DFT results

When TiNbCu [P4/nmm] is calculated with PET-OMat-S (machine-learned potential), the formation energy from the elements is -0.08 eV per atom.
When W [Pm-3n] (+2.4% biaxial strain in the (110) plane, other dimensions held) is calculated with DFT (PBEsol), the density of states N(E) averaged over approximately EF ± 0.2 eV is 0.325 states/eV per atom, the energy difference ΔE with respect to the unstrained lattice is 39.17 meV per atom and the mean in-plane normal stress in the tension-positive convention is 15.49 GPa.
When NaLiTa2S4 [P-3m1] is calculated with TASK, the harmonic mean of the directional hole effective masses is 0.564 m₀.
When Bi₄As₂Se₃O [Cm] is calculated with DFT (PBEsol), the G_VRH is 16.52 GPa, the isotropic Young's modulus in the Voigt–Reuss–Hill (VRH) scheme is 42.96 GPa, the Poisson's ratio (Voigt–Reuss–Hill average) is 0.300, the polycrystalline longitudinal elastic wave velocity vl is 2.694 km s⁻¹ and the polycrystalline transverse sound velocity is 1.438 km s⁻¹.
We ran PET-MAD-S 1.6 (machine-learned potential) on LaTiAu₂Ga [I4̄m2] and found that its G_VRH is 29.19 GPa, its isotropic Young's modulus in the Voigt–Reuss–Hill (VRH) scheme is 80.27 GPa, its elastic constant C11 is 129.8 GPa, its elastic constant C12 is 95.92 GPa, its elastic constant C13 is 87.08 GPa and its elastic constant C33 is 166.8 GPa.
When copper(III) fluoride (CuF₃) [P6₃22] is calculated with WC, the computed band-gap energy is 0.00 eV.
When KAg₂PO₃S [Cm] (using the KNa₂PO₃S cell parameters) is calculated with M05-2X, the computed band-gap energy is 5.51 eV.
In experiments on AuGa (Pnma), the volume is 17.14 Å³/atom (diffraction). We ran SevenNet-0 (machine-learned potential) on AuGa [Pnma] (remark: doubtful: it relaxed to a cell whose proportions differ from the given one's by over 8%) and found that its mean atomic volume is 18.6 A^3/atom.
We ran rVV10 on CdHg₅S₄Se₂ [P1] and found that its polycrystalline longitudinal elastic wave velocity vl is 2.511 km s⁻¹, its polycrystalline transverse sound velocity is 1.364 km s⁻¹ and its Debye temperature ΘD from the average sound velocity is 153.7 K.
When AlB₃Sb₂As₂ [Cm] is calculated with PET-OMAD-S (machine-learned potential), the frequency of the lowest Γ-point optical mode (negative values denote imaginary frequencies) is 65.28 cm^-1.
We ran DFT (PBEsol) on Ta₃Nb₅ [P4/mmm] and found that its frequency of the lowest Γ-point optical mode (negative values denote imaginary frequencies) is 30.82 cm^-1, its e-ph resistivity at room temperature (I ∥ ab) is 17.23 μΩ·cm, its c-axis resistivity due to electron-phonon scattering at room temperature is 18.45 μΩ·cm, its λ is 1.150 and its electron MFP at room temperature is 2.737 nm.
When Cs₄TlF₅ [I4] is calculated with DFT-LDA (remark: doubtful: it includes the strain energy of another functional's geometry), the formation energy from the elements is -2.64 eV per atom.
We ran HISS on Pb₃Se₄ [Pbam] (remark: doubtful: it relaxed to a cell whose proportions differ from the given one's by over 8%) and found that its mean atomic volume is 30.1 A^3/atom.
We ran r²SCAN+D3(BJ) on phosphorus(V) fluoride (PF₅) [P6₃/mmc] (pressurized to 0.5 GPa) and found that its mean atomic volume is 12.4 A^3/atom.
When GeSi₃ [P4̄m2] (under biaxial strain of -1.5% in the (001) plane) is calculated with r2SCAN meta-GGA, the lattice parameter a is 3.826 angstrom, the c lattice constant is 5.545 angstrom, the mass density is 3.210 g/cm3, the average nearest-neighbor distance is 2.354 angstrom, the shortest Si–neighbor distance in the first coordination shell is 2.346 angstrom and the longest Si bond length in the first coordination shell is 2.378 angstrom.
When CdAl₂Te₂Se₂ [C2] is calculated with DFT (PBEsol), the polycrystalline transverse sound velocity is 1.954 km s⁻¹ and the Debye temperature ΘD from the average sound velocity is 211.9 K.
We ran r2SCAN meta-GGA on Ti₆Ru₂ZnCd₃ [I4mm] and found that its compression modulus is 133 GPa.
When Au₃Sn [Pmmn] is calculated with r2SCAN meta-GGA (remark: without LO-TO splitting), the highest-frequency Γ mode without LO–TO splitting is 132 cm^-1.
When Li₂InAlSeS₃ [P1] (under biaxial strain of -1.6% in the (001) plane) is calculated with M08-HX, the computed direct gap Eg,dir is 5.974 eV.
We ran DFT (PBEsol) on LaPt₂Zn₂ [P4/mmm] and found that its intrinsic resistivity at 300 K is 19.5 μΩ·cm.
We ran HSE06 hybrid DFT on Hf₂SnGeO₈ [Cmmm] and found that its computed direct gap Eg,dir is 3.745 eV.
When PrIrSi [P4/nmm] is calculated with PET-OMat-S (machine-learned potential), the compression modulus is 70 GPa.
We ran DFT-LDA on SrPbAlTaO₆ [F4̄3m] (remark: doubtful: it includes the strain energy of another functional's geometry) and found that its formation energy from the elements is -3.23 eV per atom.
When ScB₃N₄ [P4̄m2] (using the AlB₃N₄ cell parameters) is calculated with r2SCAN meta-GGA, the average nearest-neighbor distance is 1.609 angstrom and the mean Sc-site bond distance (CN = 4) is 1.946 angstrom.